Computed values

formula  symmetry  system  functional  remark  result  experiment
alpha-quartz SiO2  P3221  (0001) surface, 5.5 Å film  GGA-PBE  -  mean distance to the nearest neighbour 1.591 Å; distance between the film's outermost nuclei 4.706 Å; shortest distance between two atoms 1.533 Å  -
L10 NiPd  -  (110) surface plane, d_slab = 7.5 Å  r2SCAN+rVV10  -  calculated band gap 0.00 eV  -
In2S6Zn3  P3m1  -  PBE0  -  calculated widest gap near the Fermi level 1.522 eV; calculated gap between filled and empty levels 1.522 eV  band gap = 2.74 eV (powder, diffuse reflectance)
AgInSe2  P4/nmm  Hg substituting for Ag, 1 in 8  WC  -  density of states within about 0.4 eV of the Fermi level 0.292 states/eV per atom  -
Ge2Si2TaW  Amm2  (010) surface plane, d_slab = 9.3 Å  GGA-PBEsol  -  density of states within about 0.2 eV of the Fermi level 0.575 states/eV per atom  -
ordered Bi2S1.5Te1.5  -  arsenic at the sulfur position (3-fold site) in a sheet, 1 in every 6 substituted  r²SCAN  doubtful  work function 5.86 eV  -
Ga2SeS  P63mc  -  PBE+D3(BJ)  -  volume 23.2 Å³/atom  -
As2LuNi4  P4_2/mnm  (001) surface plane, d_slab = 9.3 Å  GGA-PBEsol  -  work function 4.45 eV  -
ordered BiBr0.5I0.5Cl2  -  2D sheet  HSE06@PBE  -  calculated band gap 3.88 eV  -
AsIn3Sb2  I-4m2  neutral antimony interstitial, 30-atom simulation cell, with respect to the elemental phases  BLYP  doubtful: it includes the strain energy of another functional's geometry  defect formation energy 3.53 eV  -
CuAu-ordered In0.5Ga0.5Sb  -  neutral antisite antimony on the gallium sublattice, 32-atom simulation cell, with respect to the elemental phases  GGA-PBE  doubtful: it includes the strain energy of another functional's geometry  defect formation energy 1.75 eV  -
HfO4Sn  P2/c  (001) surface plane, d_slab = 7.9 Å  HSE06@PBE  -  electron affinity 3.45 eV  -
CdCs3F9Pb2  P-3m1  -  GGA-PBEsol  -  hole mass (harmonic mean over directions) 1.100 m_e; energy of mixing from CsPbF3 and CsCdF3 in the Pm-3m structure -2.253 meV/atom  -
GdO3Sc  Pnma  (001) surface plane, d_slab = 10.9 Å  r²SCAN  -  largest spin moment on one atom 6.870 μB  -
4H-CSi  -  nitrogen at the carbon position (site 2 of 2), 1 in every 16 substituted  mBJ  doubtful  net spin moment of the cell 0.183 μB; largest spin moment on one atom 0.016 μB  -
ordered In0.5Al0.5N  P3m1  neutral indium interstitial, 36-atom simulation cell, with respect to the elemental phases  MACE-MPA-0 (machine-learned potential)  -  defect formation energy 7.45 eV  -